Task: estimate the PBEsol result for zircon-type ScPO₄ [I4₁/amd] (+2.4% strain applied along the [100] axis).
Answer: mh* (harmonic average over directions) 2.445 m₀, E_strained − E_unstrained 3.994 meV per atom and tension-positive uniaxial stress 5.303 GPa

Q: What does SevenNet-l3i5 (machine-learned potential) give for HfTiNi₂Si₂ [Amm2] ((001) plane strained biaxially by -1.5%) (remark: doubtful: it relaxed to a cell whose proportions differ from the given one's by over 8%)?
A: The mean atomic volume is 14.3 Å3/atom.

Q: What does OFR2 give for CsOsF₆ [R3̄m] ([11̄00] axis strained by +1%, remaining dimensions unchanged)?
A: The computed E_gap is 1.45 eV.

Q: What does RPA@r2SCAN give for WNi₃ [Pmmn]?
A: The formation enthalpy is -0.06 eV/atom.

Task: estimate the HSE06 result for Ba4Al6O12S [I-43m].
Answer: computed E_gap 4.27 eV

Q: What does PBEsol give for V₃O [I4̄2m]?
A: The formation enthalpy is -0.68 eV/atom.

Q: What does PBEsol+DMFT give for W₂MoS₅Te [P3m1]?
A: The largest long-lived d-shell local moment in the paramagnetic state is 0.060 μB and the highest instantaneous on-site magnetic moment of the d electrons is 1.732 μB.

Q: What does PBEsol give for FePO₄ [I4₁/a] (at p = 6 GPa)?
A: The mean atomic volume is 8.9 Å3/atom.
Experimentally, FePO4 (P3121) at ambient pressure has a volume of 13.66 Å³/atom (293 K, diffraction).

Task: estimate the PBEsol result for Cr₂NiIr₅ [I4/mmm].
Answer: transverse wave speed cT in a polycrystalline solid 3.394 km s⁻¹ and Debye temperature from elastic wave velocities 475.3 K

Task: estimate the r2SCAN result for Pd₂Ni₂In₂BiSb [Pm].
Answer: mean bond length between the Pd site and its 8 nearest neighbours 2.710 Å

Task: estimate the PBEsol result for Ag₂MgSiS₄ [Pmn2₁] (in the unit cell of Ag₂CdSiS₄).
Answer: electron effective mass m* 0.22 m₀

Task: estimate the LDA result for Co₂Ni₃Pt₃Al₄ [Pm].
Answer: average DOS within approximately ±0.4 eV of the Fermi level 0.837 states/eV per atom, DOS spin polarization near EF -26.04 % and highest spin moment of any atom 1.076 μB

Task: estimate the rVV10 result for C₁₈H₁₀F₃NO₆S₄ [P1̄].
Answer: electron effective mass m* 7.11 m₀

Q: What does Stillinger-Weber (force field) give for Zn₃SSeTe [Imm2] (+3% strain applied along the [010] axis)?
A: The E_strained − E_unstrained is 6.692 meV per atom and the tension-positive uniaxial stress is 2.909 GPa.

Q: What does GAM give for H₂InCl₅ [P1] (in the unit cell of H₂GaCl₅)?
A: The electron effective mass m* is 0.76 m₀.

Q: What does r2SCAN give for Ba₂SrRuS₆ [I4/m] (at p = 3 GPa)?
A: The highest spin moment of any atom is 0.000 μB.

Task: estimate the MACE-MPA-0 (machine-learned potential) result for Hf₈CoPd₃ [P4/mmm].
Answer: formation enthalpy -0.46 eV/atom

Task: estimate the SG4 result for Mg₂SnTe₄ [I4̄2m].
Answer: stiffness matrix element C13 19.85 GPa, stiffness matrix element C33 32.02 GPa, stiffness matrix element C44 16.05 GPa, polycrystalline Poisson's ratio ν (Hill average) 0.297, polycrystalline longitudinal sound velocity 2.549 km s⁻¹ and transverse wave speed cT in a polycrystalline solid 1.370 km s⁻¹

Q: What does LDA give for In2AlPN4 [Pm] (on the lattice of In2AlBN4)?
A: The average DOS within approximately ±0.2 eV of the Fermi level is 0.191 states/eV per atom.

Task: estimate the M05 result for ZnTe [R3m].
Answer: computed E_gap 2.97 eV
In experiments on ZnTe (phase not stated), the band gap is 2.26 eV (300 K, direct; zincblende and wurtzite not distinguished).

Q: What does PET-OMat-S (machine-learned potential) give for Ti₇MnB₈ [Cm]?
A: The softest optical mode frequency at q = 0 (negative if unstable) is 196.6 cm-1.

Q: What does r2SCAN give for In₃Ga₄Sb₃As₄ [R3m] ((101̄0) plane strained biaxially by -2%)?
A: The lattice parameter a is 4.311 Å, the c is 72.20 Å, the theoretical density is 5.624 g/cm³, the mean NN distance is 2.541 Å, the shortest As–neighbor distance in the first coordination shell is 2.427 Å and the maximum first-shell bond length around arsenic is 2.625 Å.

Q: What does r2SCAN+D3(BJ) give for Nb₂Se₅ [Pmmn] (in the unit cell of V₂Se₅)?
A: The computed E_gap is 0.00 eV.

Q: What does r2SCAN+rVV10 give for Hf₂Zr₂SSe₇ [P3m1] ((0001) plane strained biaxially by +1.5%)?
A: The mean atomic volume is 25.6 Å3/atom.